PET-MAD-S 1.6 (machine-learned potential) gives InAl2PAs2 (I-4m2) (-3% uniaxial strain along [110]) a volume of 23.5 Å³ per atom.

HSE06 hybrid DFT predicts that Sc2AgAl (Cmcm) has a volume of 19.9 Å³ per atom.

PET-OMat-S (machine-learned potential) predicts that ordered Cs1.5Li1.5P (R-3m) has a volume of 32.7 Å³ per atom.

When ZnSO4 (Pnma) is measured, the volume is 11.48 Å³/atom (diffraction). DFT (PBEsol) predicts that ZnSO4 (I-4) has a volume of 15.0 Å³ per atom.